Measurements on ScF3 (Pm-3m) find a volume of 16.15 Å³/atom (300 K, diffraction). Within GGA-PBE, ScF3 [Pm-3m] is found to have a mean atomic volume of 16.7 Å³/atom.
TaMo2B6 [P6/mmm] was studied in PET-OMAD-S (machine-learned potential), where its mean atomic volume equals 8.8 Å³/atom.